Calculated properties

## ZnGa2Se4 (space group Fd-3m), -4.5% uniaxial strain along [110]
DFT-PBEsol results
calculated Eg^dir: 0.478 eV
expt.: unstrained ZnGa2Se4 (defective stannite, I-42m): band gap 2.32 eV (single crystal, 298 K, optical absorption)

## hexagonal Mn3Sn (space group P63/mmc)
DFT (LDA) results
formation enthalpy: 0.18 eV atom⁻¹

## cubic ordered Sc0.25In0.75N (space group P-43m)
DFT (LDA) results
Poisson's ratio (Voigt–Reuss–Hill average): 0.352
polycrystalline longitudinal sound velocity: 5.840 km s⁻¹
polycrystalline transverse sound velocity: 2.789 km s⁻¹
elastic-constant Debye temperature TD: 381.4 K

## cubic gallium(II) selenide (space group F-43m)
DFT-PBEsol results
density of electronic states g(E) within roughly 0.2 eV on either side of the Fermi level: 0.805 states/eV per atom
⟨vF⟩: 4.031 10⁵ m/s
relative total energy (I4/mmm phase taken as zero): 236.0 meV per atom

## MnTe (space group P63/mmc)
DFT (LDA) results
remark: not the ground state
density of electronic states g(E) within roughly 0.4 eV on either side of the Fermi level: 1.175 states/eV per atom
spin polarization near EF: -46.11 %
largest local spin magnetic moment μ_spin: 3.153 μ_B
expt.: ordered moment 4.62 μB (for Mn, at 2 K, by neutron diffraction, on a single crystal)

## rhombohedral In2Ga5N7 (space group R3m)
MS0 results
calculated Eg^dir: 0.406 eV

## monoclinic C2N4O4Te3 (space group C2/c), +2% uniaxial strain along [100]
rVV10 results
E_strained − E_unstrained: 0.722 meV per atom
σ_uniaxial (tensile > 0): 0.679 GPa

## rhombohedral Sn2Ge2Si3 (space group R3m), +0.8% biaxial strain in the (0001) plane
vdW-DF results
calculated band-gap energy: 0.00 eV

## tetragonal Fe5Tl (space group P4/mmm)
optPBE-vdW results
formation enthalpy: 0.27 eV atom⁻¹

## triclinic Fe9Se10 (space group P-1)
MVS results
magnetic moment: 1.81 μ_B/atom

## MnCu5P (space group P4/mmm)
DFT (LDA) results
volume per atom: 12.2 Å^3/atom

## tetragonal Sr2OTe (space group P4/nmm), at 8 GPa
B3LYP results
calculated band-gap energy: 3.03 eV

## monoclinic CrPd2O6 (space group C2/m), no spin
r2SCAN+rVV10 results
unit-cell parameter a: 12.14 angstrom
b-axis lattice constant: 3.007 angstrom
c: 5.512 angstrom
calculated density: 5.986 g/cm^3
mean nearest-neighbour (NN) spacing: 1.941 angstrom

## gamma-MoC (space group P-6m2), -1% uniaxial strain along [1-100]
DFT-HSE06 results
density of electronic states g(E) within roughly 0.2 eV on either side of the Fermi level: 0.154 states/eV per atom
⟨vF⟩: 6.292 10⁵ m/s

## tetragonal KMg4Bi3 (space group P4/mmm)
PET-OMat-S (machine-learned potential) results
remark: without LO-TO splitting
highest phonon wavenumber at q = 0 (without LO–TO splitting): 237 cm-1

## monoclinic ScSbSe3 (space group P21/m), +1.6% biaxial strain in the (001) plane, other dimensions held
LAK results
calculated band-gap energy: 0.97 eV

## monoclinic MgAg2SnTe3Se (space group Cm)
DFT-r2SCAN results
unit-cell parameter a: 8.976 angstrom
b-axis lattice constant: 8.872 angstrom
c: 7.831 angstrom
calculated density: 5.332 g/cm^3
mean nearest-neighbour (NN) spacing: 2.680 angstrom

## monoclinic AuPb (space group P21/m)
DFT-HSE06 results
density of electronic states g(E) within roughly 0.2 eV on either side of the Fermi level: 0.366 states/eV per atom
⟨vF⟩: 11.39 10⁵ m/s

## orthorhombic Co3PtCu2 (space group Amm2)
OFR2 results
density of electronic states g(E) within roughly 0.2 eV on either side of the Fermi level: 0.881 states/eV per atom
spin polarization near EF: -66.58 %
largest local spin magnetic moment μ_spin: 1.837 μ_B

## monoclinic ZnCdHg4Se2Te4 (space group C2)
GW (G0W0@PBEsol) results
calculated band-gap energy: 1.87 eV

## tetragonal BaCuPSe4 (space group I-4)
DFT-HSE06 results
volume per atom: 30.5 Å^3/atom

## tetragonal ZrMn2Zn3 (space group P4/mmm)
DFT-HSE06 results
remark: not the ground state
magnetic moment: 1.32 μ_B/atom

## trigonal Ta2TiSiC4 (space group P3m1)
DFT-r2SCAN results
volume per atom: 12.9 Å^3/atom

## InSbS2 (space group C2/m)
PET-MAD-S 1.6 (machine-learned potential) results
B0: 35 GPa